First-principles data

Formula & Space group & System & Functional & Remark & Result & lab value \\
\hline
bare Ru(0001) & - & band of the skeletal bend at C bonded to two C and N (mixed with the skeletal bend at CH bonded to two C and Ru; the highest in wavenumber of 3 such; one mode per cell) at the reacting site after the step aniline → NHPh* + H* (aniline dissociates at a bond to H), 1.0 nm² cell & rev-vdW-DF2 & not checked against measurements; the product may have lower forms & surface-normal component of the infrared intensity per cell 0.0 km/mol & - \\
Ag_Sn defect in a free-standing SnO monolayer & - & - & rev-vdW-DF2 & not checked against measurements & formation energy when neutral (from fcc Ag and α-Sn) 3.16 eV & - \\
CoSi2 & - & close-packed A-step edge (square microfacet) on the (111) face, fluorite structure, unreconstructed, terraces terminated by a complete Si-Co-Si trilayer, single-layer step, from vicinal (113) with terrace width 5.4 Å, third most stable edge termination in PBEsol at mid-range chemical potentials, lowest-coordinated atom 4-fold Co, Si deficit of 1 per period relative to bulk plus terraces, for the 7-fold coordinated Co atom (2.76 Å cutoff) & PBEsol & - & outward displacement from the bulk position normal to the vicinal surface 0.05 Å; average bond length change relative to bulk -0.3 %; occupied d-band center relative to the Fermi level -2.23 eV & - \\
gas-phase ligand-exchange TS for RhCl3 + BH3 → RhHCl2 + BH2Cl & - & 2-step reaction in the singlet state, step 2 & ωB97X-D3(BJ) & - & d(Rh–Cl) for the bond broken by the reaction 2.29 Å; Rh-Cl Mayer bond order (bond broken by the reaction) 0.67; d(B–H) for the bond broken by the reaction 1.36 Å; B-H Mayer bond order (bond broken by the reaction) 0.58; separation of the rhodium and hydrogen atoms between which the reaction forms a bond 1.72 Å; MBO of the Rh–H bond that forms in the reaction 0.37 & - \\
gas-phase dissociation Nb(NtBu)F3⁺ → NbF3 + NtBu⁺ (rearranged) & - & - & ωB97M-V//ωB97X-D3(BJ) & not checked against measurements; a ground state's spin is unsure & energy change on dissociation at 0 K 2.12 eV & - \\
clean Ir(111) surface & - & reacted AsH3 (split into As (on Ir) and 3 × H (on Ir)), areal coverage of 0.98 per square nanometer & r2SCAN on r2SCAN+rVV10 geometries & other products may be lower & electron work function (EWF) with adsorbate 5.29 eV & - \\
fluorinated wurtzite ZnO(0001), with 5.6 bridging F per nm² & - & etch step *ZnF + HF(g) → *ZnF-F + H (on 1 O) (HF splitting its H-F bond), before the step, one O at the site has bonded Zn neighbors at 1.93, 1.93, 1.93 and 1.98 Å, simulation cell area 1.08 nm² & rev-vdW-DF2//r2SCAN+rVV10 & not checked against measurements; the polar slab has an unscreened field & pre-reaction adsorption energy (negative = favorable) -0.90 eV; reaction energy from separated reactants to product -0.14 eV & - \\
CH3O on NiSi(111) with mixed Ni/Si termination & - & in-plane cell area 1.16 nm² & optB88-vdW//rev-vdW-DF2 & not checked against measurements & average formation energy per adsorbate at a coverage of 0.9 nm⁻², relative to gas-phase CH4, H2O and H2 -0.48 eV; average formation energy per adsorbate at a coverage of 2.6 nm⁻², relative to gas-phase CH4, H2O and H2 -0.48 eV; average formation energy per adsorbate at a coverage of 4.3 nm⁻², relative to gas-phase CH4, H2O and H2 -0.32 eV; average formation energy per adsorbate at a coverage of 5.2 nm⁻², relative to gas-phase CH4, H2O and H2 -0.30 eV; average formation energy per adsorbate at a coverage of 7.8 nm⁻², relative to gas-phase CH4, H2O and H2 -0.08 eV & - \\
hexagonal Li2Ni12P7 & P-6, no. 174 & r²SCAN geometry & LAK & - & average carrier speed at the Fermi level 2.84 ×10⁵ m/s & - \\
gaseous [LiBr]2 & - & name: lithium bromide dimer & B2GP-PLYP-D3(BJ)//ωB97X-D3(BJ) & not checked against measurements & vertical ionization energy 9.87 eV; IP_ad 8.92 eV; EA_vert 0.12 eV; adiabatic electron affinity (anion optimises to a rearranged structure) 0.21 eV; vertical detachment energy of the rearranged anion 1.46 eV & - \\
clean GaAs (111)B substrate with the (2×2) surface structure & - & reaction PH3(g) → PH2* + H* (dissociative adsorption) at two atoms of one trimer (bare As and bare As), A = 1.66 nm² per surface cell & HSE06-D3(BJ)//r2SCAN+rVV10 & not checked against measurements & adsorption energy prior to reaction, negative for binding -0.39 eV; reaction energy relative to the separated reactants -0.21 eV & - \\
P21/c monoclinic phase of Hf0.5Zr0.5O2 with Ce dopants occupying 12.5% of cation sites & - & ε_xx = ε_yy = +2% referred to the polar phase's (001) plane, this phase's own lowest-energy orientation, one SQS realization, Hf14Zr14Ce4O64 & r2SCAN+rVV10 & - & average Born effective charge of Ce 5.47 e; average Born effective charge of Hf 5.24 e; average Born effective charge of Zr 5.31 e; average Born effective charge of O -2.65 e & - \\
(100) 180° domain wall in orthorhombic Pca21 Hf0.5Zr0.5O2 & - & with the tetragonal pattern kept and the polar layers in register, cations ordered in planes that alternate along c, at +2% biaxial strain across the polar axis & LDA on r2SCAN+rVV10 geometries & not checked against measurements; the cell's two walls differ & domain wall energy density 218.1 mJ/m²; DW motion barrier for a uniform one-step displacement of the whole wall, O confined to its cation tetrahedron 133.6 mJ/m² & - \\
Co(CH3NC(CH3)NCH2)(Me-amd) adsorbed on Co/Si-terminated CoSi(100) & - & Me-amd: N,N'-dimethylacetamidinate & rev-vdW-DF2 & some starts fell apart, so it may be short-lived & intramolecular Co–H bond length of the adsorbed species 1.73 Å; intramolecular C–H bond length of the adsorbed species 1.17 Å; longest C–N bond in the adsorbed species 1.48 Å; intra-adsorbate C–C bond length 1.51 Å; intramolecular Co–N bond length of the adsorbed species 1.97 Å & - \\
the gas-phase dissociative electron attachment e⁻ + GeEtCl3 → GeEtCl2⁻ + Cl & - & - & PBE0-D3(BJ)//ωB97X-D3(BJ) & not checked against measurements & E_th (thermochemical, 0 K) 1.23 eV & - \\
trigonal In3Ni2 & P-3m1, no. 164 & - & PBEsol & - & a-axis length 4.3597 Å; lattice parameter c 5.2633 Å & a = 4.387, c = 5.295 Å (diffraction) \\